Calculated properties

cubic Fe1 Ru1 (space group #227), (001)-oriented surface, thickness t = 7.3 Å | GGA-PBEsol (remark: not the ground state) | surface energy 3.01 J/m²
4H-tin disulfide, ultrathin sheet, 4L | PBE+D3(BJ) (remark: doubtful) | ionization energy 6.60 eV; vs experiment: SnS2 (P-3m1): ionisation energy 6.54 eV
orthorhombic Cu1 Ni2 Sn1 (space group #40), (100)-oriented surface, thickness t = 4.2 Å | GGA-PBE (remark: doubtful) | density of states within about 0.2 eV of the Fermi level 0.632 states/eV per atom
trigonal ordered In0.5Ga0.5N (space group #156), V_{In}^0 defect, 36-atom supercell, referenced to the pure elements | PBE+D3(BJ) (remark: doubtful: it includes the strain energy of another functional's geometry) | formation energy 5.75 eV
rock-salt ZnO (space group Fm-3m), neutral O vacancy, 32-atom cell, Zn-rich | GGA-PBE | formation energy 1.32 eV
In2Al3As3P2 (space group Imm2) | PBE+D3 | hole mass (harmonic mean over directions) 0.366 m_e
orthorhombic ordered InP0.5As0.5 (space group #31), (100)-oriented surface, thickness t = 8.6 Å | GGA-PBE | electron affinity 4.06 eV
rhombohedral ordered Ga0.8Al0.2As (space group #160), V_{Ga}^0 defect (site 4 of 4), 40-atom supercell, referenced to the pure elements | AM05 (remark: doubtful: it includes the strain energy of another functional's geometry) | formation energy 3.22 eV
monoclinic indium monotelluride (space group #12), (010)-oriented surface, thickness t = 4.5 Å | HSEsol | calculated smallest direct gap 1.453 eV; vs experiment: bulk InTe (I4/mcm): band gap 0.22 eV (polycrystal, optical absorption)
baddeleyite-type TaNO, (001)-oriented surface, thickness t = 7.7 Å | HSE06@PBE | electron affinity 4.44 eV
In3GaTeSe3 (space group P3m1), Hg substituting for In (next to 1 In and 3 Te), 1 in 12 | PBE+D3(BJ) | lattice constant a 4.010 Å | lattice constant c 16.73 Å | mean distance from the doped site to its 4 nearest neighbours 2.842 Å | change in volume per atom -1.129 %
tetragonal niobium nitride (space group #109), (110)-oriented surface, thickness t = 4.1 Å | PET-OMat-S (machine-learned potential) | surface energy 2.45 J/m²